Computed values

| crystal | space group | method | r2SCAN band gap before spin-orbit correction [eV] | measured |
|---|---|---|---|---|
| copper(I) bromide | P63/mmc | DFT-r2SCAN | 0.83 | CuBr (cubic, F-43m): band gap 2.94 eV (293 K) |
| CsInMo2O8 | P-3m1 | DFT-r2SCAN | 4.67 | - |
| BaBr4F4Pb3 | P4mm | DFT-r2SCAN | 3.35 | - |
| C2H6AlCl3Se | Pbcm | DFT-r2SCAN | 5.19 | - |
| Cd5SSe4 | P3m1 | DFT-r2SCAN | 1.12 | - |
| double perovskite Ba2LiO6Re | Fm-3m | DFT-r2SCAN | 2.31 | - |
| Cs3O5Re | Cmcm | DFT-r2SCAN | 3.08 | - |
| AcInO6Te | P-31c | DFT-r2SCAN | 3.43 | - |
| C12H10BrNO | P-1 | DFT-r2SCAN | 2.62 | - |
| LaNaO6Zr2 | Imm2 | DFT-r2SCAN | 4.29 | - |
| Ba2InLaSe5 | Cmc21 | DFT-r2SCAN | 1.49 | - |
| H7Na3Ru | P42/mnm | DFT-r2SCAN | 2.90 | - |
| Cl6I5Sb | P-1 | DFT-r2SCAN | 1.16 | - |
| LaO8Rb3V2 | P21/m | DFT-r2SCAN | 4.14 | - |
| phosphorus oxynitride | Cc | DFT-r2SCAN | 5.79 | - |
| BrH2IRb4 | P2/m | DFT-r2SCAN | 3.75 | - |
| Na2CaP2S6·8H2O | C2/c | DFT-r2SCAN | 3.72 | - |
| Ag2HfSe4Tl2 | C2/m | DFT-r2SCAN | 0.79 | - |
| AgBiCl6Pb | P-31c | DFT-r2SCAN | 2.94 | - |
| C11H13N5O6 | P-1 | DFT-r2SCAN | 2.35 | - |
| ClH2STl | Pmma | DFT-r2SCAN | 3.22 | - |
| K2IF | P4/nmm | DFT-r2SCAN | 5.02 | - |
| C6H4F3N | P212121 | DFT-r2SCAN | 3.83 | - |
| cadmium borohydride | P42nm | DFT-r2SCAN | 4.30 | - |
| Na3O6Rh2Sc | C2/m | DFT-r2SCAN | 1.93 | - |
| AgO5SnV | C2/c | DFT-r2SCAN | 1.62 | - |
| CsN9Sr | C2/c | DFT-r2SCAN | 4.24 | - |
| BiCuPdS3 | P212121 | DFT-r2SCAN | 0.66 | - |
| lanthanum oxide | R-3 | DFT-r2SCAN | 4.04 | La2O3 (P-3m1): band gap 5.4 eV (single crystal, optical absorption edge) |
| F12K2LiRh3 | R-3m | DFT-r2SCAN | 1.75 | - |
| CaCl6InRb | P-31c | DFT-r2SCAN | 4.57 | - |
| C18H54B2P2Si4 | P-1 | DFT-r2SCAN | 5.87 | - |